Simulation summary

Na2HfVO4 in P4/mmm by DFT-PBEsol => volume 10.2 Å³/atom
LuTaS₂Se₂, free-standing 2D crystal by DFT (r2SCAN) (remark: doubtful) => ionization energy 5.97 eV
hexagonal ZnSe, biaxially strained by +2.4% in the (10-10) plane by PET-OMAD-S (machine-learned potential) => volume 23.0 Å³/atom; vs experimental value: unstrained ZnSe (P63mc): volume = 22.39 Å³/atom (diffraction)
CaTaO₃ in Pm-3m by DFT-PBE => density of states within about 0.2 eV of the Fermi level 0.234 states/eV per atom, shear modulus (Hill average) 63.39 GPa, Young's modulus (Hill average) 171.0 GPa, elastic constant C11 390.3 GPa, elastic constant C12 87.06 GPa, elastic constant C44 32.10 GPa
ordered Hf₀.₅Zr₀.₅O₂ in P-4m2, biaxially strained by -1% in the (001) plane by DFT-PBEsol => lowest optical phonon at the zone centre (negative if imaginary) 114.9 cm⁻¹, mean electronic relative permittivity 5.358
Ti₆CN₅ in C2/m by MACE-MPA-0 (machine-learned potential) => shear modulus (Hill average) 189.2 GPa, Young's modulus (Hill average) 458.9 GPa, Poisson's ratio (Hill average) 0.213, longitudinal speed of sound in a polycrystal 9.858 km/s, transverse speed of sound in a polycrystal 5.955 km/s, elastic Debye temperature 923.0 K
Hf2ZrCrC4 in C2/m by DFT-PBE => mean distance from the Cr site to its 6 nearest neighbours 2.211 Å
W2Mo2SeTe7 in P3m1 by HSE06@PBE => computed smallest direct gap 1.262 eV
rock salt MgSe in Fm-3m, biaxially strained by -1.2% in the (111) plane by DFT-PBEsol => static permittivity 16.2
SrTiO₃ in P6₃/mmc by DFT-PBE => lattice constant a 5.622 Å, lattice constant c 13.86 Å, density 4.821 g/cm³, mean distance to the nearest neighbour 2.099 Å, shortest distance from Ti to another atom 1.916 Å; vs experimental value: SrTiO3 (perovskite, Pm-3m): density = 5.12 g/cm³ (from unit-cell volume)
ordered InTe₀.₂₅Se₀.₅S₀.₂₅ in P3m1, 12% unlike-species pairs, P3m1 ordering by PBE0 => computed band gap 1.43 eV
antiperovskite Na₃OCl, +2% biaxial (111) strain at constant perpendicular cell length by GW (G₀W₀@PBEsol) => computed smallest direct gap 3.933 eV
CaNiOS in Pmmm by DFT-PBE => density 3.635 g/cm³, mean distance to the nearest neighbour 2.197 Å, lattice constant a 3.790 Å, lattice constant b 3.853 Å, lattice constant c 4.595 Å, mean distance from the Ni site to its 4 nearest neighbours 2.096 Å
Ru₃IrCo₃ in P3m1, [0001] axis strained uniaxially by -1% by DFT-PBE => volume 12.7 Å³/atom
Pb₂Mo₃C₃Sn₂ in P3m1 by vdW-DF-cx => density of states within about 0.2 eV of the Fermi level 0.492 states/eV per atom
O3-NaScO2 in R-3m, -1.5% biaxial strain in the (0001) plane by DFT-PBEsol => lattice constant a 3.103 Å, lattice constant c 16.34 Å, density 3.654 g/cm³, mean distance to the nearest neighbour 2.185 Å, shortest distance from O to its first shell of neighbours 2.112 Å, longest distance from O to its first shell of neighbours 2.112 Å; vs experimental value: unstrained NaScO2 (R-3m): a = 3.166, c = 16.27 Å (diffraction)
ordered Mg₀.₅Cd₀.₅GeO₃ in R3 by PET-MAD-S 1.6 (machine-learned potential) => bulk modulus 174 GPa
NbCo2Mo in P4mm by PW91 => computed band gap 0.00 eV
L11 NiCu in R-3m by WC => energy of formation 0.02 eV/atom
Cs2NbPAs in Immm by DFT-PBE => density of states within about 0.2 eV of the Fermi level 1.437 states/eV per atom
Cu₂BaGeO₄ in P-3m1 by MACE-MPA-0 (machine-learned potential) => shear modulus (Hill average) 9.79 GPa, Young's modulus (Hill average) 27.62 GPa, elastic constant C11 44.31 GPa, elastic constant C12 35.76 GPa, elastic constant C13 52.95 GPa, elastic constant C33 203.3 GPa
SrAg₂Si₂ in I4/mmm by revPBE => volume 21.2 Å³/atom; vs experimental value: volume = 20.11 Å³/atom (diffraction)
CsPbI₂Br perovskite in P4/mmm by revPBE+D3(BJ) => computed band gap 1.21 eV
Co in Fm-3m, spins antiparallel between neighbouring (001) planes by DFT-PBE (remark: doubtful: it includes the strain energy of another functional's geometry) => energy relative to the ferromagnetic start 286.3 meV per Co atom
K₂NiF₄ in I4/mmm, [100], [001] shear strain component = +4.5% by DFT-PBE => net moment 0.00 μB/atom
Cu₃SbS₄ in I-43m, in the unit cell of Na₃SbS₄ by hybrid DFT (HSE06) => computed band gap 1.19 eV; vs experimental value: unstrained Cu3SbS4 (famatinite, I-42m): band gap = 0.74 eV (298 K)
Na3As in Fm-3m by GW (G₀W₀@PBE) => computed smallest direct gap 0.864 eV
KCoVF₆ in C2/c by PBE+U => energy of formation -2.93 eV/atom
B1 ErSb, biaxially strained by +1% in the (111) plane by DFT-PBE => net moment 1.34 μB/atom
CrVO4-type TiSiO₄ by DFT-PBEsol => energy relative to the F-43m structure 75.37 meV/atom
In₄PN₃ in P-43m by GFN1-xTB (tight binding) => lowest optical phonon at the zone centre (negative if imaginary) 65.80 cm⁻¹
Ag4SiCO6 in C2 by HSE03 => computed smallest direct gap 2.055 eV